DD-RSH-CAM predicts that Hf2GeN4 [No. 122] has a calculated Eg^dir of 3.141 eV.
GW (G0W0@r²SCAN) predicts that rock salt MgTe (at a pressure of 0.5 GPa) has a calculated Eg^dir of 3.478 eV. As measured, MgTe (F-43m) at ambient pressure has a band gap of 3.6 eV.